According to HSE12s+SOC, AuIn4Pd [P4/mmm] has a computed energy band gap of 0.00 eV.
According to DFT-PBEsol, Pd2Si3 [P6_3/mmc] (on the lattice of Pd2Ge3) has a computed energy band gap of 0.00 eV.
At the HSEsol level, Sc5Sb4S [I4/m] shows a computed energy band gap of 0.00 eV.
According to DFT-HSE06, CdHg4MgP4 [C2/m] has a computed energy band gap of 0.00 eV.
According to DFT-HSE06, InBiSe2 [R3m] (+0.5% uniaxial strain along [1-100]) has a computed energy band gap of 0.61 eV.
At the PBEsol0 level, CuOCl [Pna21] shows a computed energy band gap of 0.82 eV.
At the HISS level, InPt2U [I4/mmm] (+1% biaxial strain in the (001) plane) shows a computed energy band gap of 0.00 eV.
According to DFT-HSE06, AlAsSSe3 [P1] (+1.6% uniaxial strain along [010]) has a computed energy band gap of 2.00 eV.
According to DD-RSH-CAM, BaO3Zn2 [Immm] (on the lattice of SrZn2O3) has a computed energy band gap of 4.58 eV.
At the rSCAN level, Al4Pd3Pt9 [Amm2] shows a computed energy band gap of 0.00 eV.
At the DFT-r2SCAN level, Co2GaPd2Sb [P-6m2] shows a computed energy band gap of 0.00 eV.
At the DFT (LDA) level, O (oxygen) [P4_2/mnm] shows a computed energy band gap of 0.27 eV.
At the DFT-r2SCAN level, Li2ZnGeS4 [I-42m] shows a computed energy band gap of 2.64 eV. When Li2ZnGeS4 (α, orthorhombic) is measured, the band gap is 4.07 eV.
According to HSEsol, HfSTaTe3 [P3m1] has a computed energy band gap of 0.00 eV.
According to B1WC, C2FeO6Pb [R-3m] has a computed energy band gap of 1.85 eV.
According to PBE0-1/3, Ba2S2Te2Zr [I4/mmm] has a computed energy band gap of 1.71 eV.
At the DFT-HSE06 level, F8Na2U [I4/mmm] shows a computed energy band gap of 4.88 eV.
At the DSH level, BiMgN4SbZn [Pc] (+2% biaxial strain in the (001) plane, other dimensions held) shows a computed energy band gap of 1.75 eV.
According to PBEsol+DMFT, CoPt [Pmma] (at 20 GPa) has a computed energy band gap of 0.00 eV. In experiments on CoPt (phase not stated) at ambient pressure, the band gap is 0 eV (metallic, no gap).
According to DFT-PBEsol, La6S2Sn3 [I4/mmm] has a computed energy band gap of 0.00 eV.
According to DFT-r2SCAN, Cu2In3Ti3 [P-62m] (+1.6% biaxial strain in the (0001) plane) has a computed energy band gap of 0.00 eV.
According to DD-r2SCANH, CH8N4O4S [P-1] (at 1 GPa) has a computed energy band gap of 9.45 eV.
At the DFT-HSE06 level, CuFe4Ge2Ir [P-4m2] shows a computed energy band gap of 0.00 eV.
According to DFT-HSE06, ilmenite CdSnO3 [R-3] (-2% uniaxial strain along [11-20]) has a computed energy band gap of 2.86 eV. In experiments on unstrained CdSnO3 (ilmenite, R-3), the band gap is 3.07 eV.
At the r2SCAN+D3(BJ) level, K2SiH6 [Fm-3m] shows a computed energy band gap of 2.58 eV.
At the HISS level, ε-Ag3Sn (+2% biaxial strain in the (100) plane, other dimensions held) shows a computed energy band gap of 0.00 eV. Measurements on unstrained Ag3Sn (Pmmn) find a band gap of 0 eV (a metal, no gap).
According to HSE06+D3(BJ), TiNBr [R-3m] (+0.75% biaxial strain in the (0001) plane) has a computed energy band gap of 1.46 eV.
According to DFT-HSE06, rhombohedral silver bismuth selenide [R-3m] (at 1.5 GPa) has a computed energy band gap of 0.76 eV. Measurements on AgBiSe2 (P-3m1) at ambient pressure find a band gap of 0.6 eV (at an unstated temperature).
At the DFT-HSE06 level, F6HgPt [R-3] (+1.6% uniaxial strain along [0001]) shows a computed energy band gap of 3.67 eV.
At the HSE06+D3 level, C6H14Fe2N4O4Se2 [P-1] shows a computed energy band gap of 2.43 eV.
At the TPSS level, Ti3Fe2Pd [P4/mmm] shows a computed energy band gap of 0.00 eV.
At the PBE0@PBE level, a sheet of Pt3S2Te2Se2 shows a computed energy band gap of 1.84 eV.